DFT results

trigonal AlAsO$_{4}$ (P3$_{1}$21), (01$\bar{1}$2) surface plane / band alignment in G0W0 (on r2SCAN's bands) / ionisation energy by G0W0: 10.61 eV / electron affinity by G0W0 at the most stable face: 2.60 eV
tetragonal Ag$_{2}$BGaSe$_{4}$ (I$\bar{4}$), (110) surface plane / r²SCAN / surface energy: 0.6 J/m²
trigonal FePd$_{2}$ (P$\bar{3}$m1), (0001) surface plane / RPA, on RPBE's structures / adsorption energy of H in the RPA: -0.11 eV
orthorhombic BiCuTe$_{2}$ (Pnma), neutral Te-site vacancy, Te-rich / r2SCAN+rVV10 / formation energy: 2.0 eV
tetragonal Mg$_{4}$NiRh (I422) / r2SCAN+rVV10 / density: 4.11 g/cm³ / energy above competing phases: 25 meV/atom / cohesive energy: 3.23 eV/atom / states at Fermi level: 0.38 per eV per atom
monoclinic Hf$_{2}$O$_{6}$W (C2/m), (021) surface plane / r2SCAN+U+rVV10 / surface energy: 1.4 J/m²
cubic Cu$_{3}$RhSc$_{4}$ (Im$\bar{3}$m) / r²SCAN / mean surface energy of the equilibrium shape: 1.46 J/m² / flatness of the equilibrium shape: 1 / elongation of the equilibrium shape: 1 / sphericity of the equilibrium shape: 0.95 / formation energy of a 5 nm particle: -0.265 eV per atom
cubic ordered In$_{0.75}$Al$_{0.25}$As (P$\bar{4}$3m), Pd-on-Al substitution / the study of a defect (r2SCAN+rVV10, along one configuration coordinate) / width of the defect's emission band at half its height, at 300 K: 0.20 eV / defect's Huang-Rhys factor: 8.0
tetragonal Ba$_{2}$NbO$_{4}$ (I4/mmm) / PBEsol / net magnetic moment: 0.0 μB per atom
orthorhombic AsCa$_{2}$InN$_{4}$ (Pmn2$_{1}$) / r²SCAN / mean electron effective mass: 0.24 electron masses
Ni3P2 (C2/m) / r²SCAN / net magnetic moment: 0.0 μB per atom
monoclinic Hf$_{3}$Te$_{4}$ (C2/m) / r2SCAN+rVV10 / density: 9.45 g/cm³ / energy above competing phases: 21 meV/atom / cohesive energy: 5.16 eV/atom / states at Fermi level: 0.41 per eV per atom
orthorhombic O$_{3}$PbSr / r2SCAN+rVV10 / net magnetic moment: 0.0 μB per atom
tetragonal Nb$_{2}$Sn (I4/mmm) / r²SCAN / formation energy: -0.2 eV per atom
hexagonal OsTa$_{2}$V$_{3}$ (P6$_{3}$/mmc), (21$\bar{3}$0) surface plane / r²SCAN / surface energy: 3.2 J/m²
orthorhombic Fe$_{3}$Pt$_{13}$ (Amm2) / r²SCAN / largest atomic moment: 3.49 μB / magnetisation: 0.74 T / size of the spin polarisation at Fermi level: 31 % / lead of parallel spins over the best other order: 21 meV per magnetic atom
cubic GeTa$_{24}$W$_{7}$ (Fm$\bar{3}$m) / r²SCAN / shear modulus: 67 GPa / Young's modulus: 182 GPa
MnVTe3 (P21/m), (20-1) surface / r2SCAN+rVV10 / surface energy: 0.5 J/m²
hexagonal NiTe$_{2}$Zr$_{6}$ (P$\bar{6}$2m) / r²SCAN / formation energy: -0.7 eV per atom
cubic Cu$_{16}$Mg$_{6}$Si$_{7}$ (Fm$\bar{3}$m), (111) surface plane / r²SCAN / surface energy: 1.2 J/m²
MnIr2 (Immm) / r²SCAN / formation energy: -0.2 eV per atom
monoclinic BaO$_{5}$Se$_{2}$ (P2$_{1}$/c) / an estimate of Ce³⁺'s light (PBEsol ΔSCF and a learned potential's force constants) / estimated Stokes shift of Ce³⁺: 0.74 eV / estimated width of each of Ce³⁺'s two emission bands at 300 K: 350 meV
monoclinic NSb$_{2}$Zr$_{6}$ (C2/m) / PBEsol / volume: 20 Å³ per atom
monoclinic ordered GeSe$_{0.5}$S$_{0.5}$ (P2$_{1}$/m) / HSE06 / theoretical band gap: 1.5 eV [experimental value: GeSe0.5S0.5 (alloy, Pnma): band gap 1.28 eV (optical absorption)]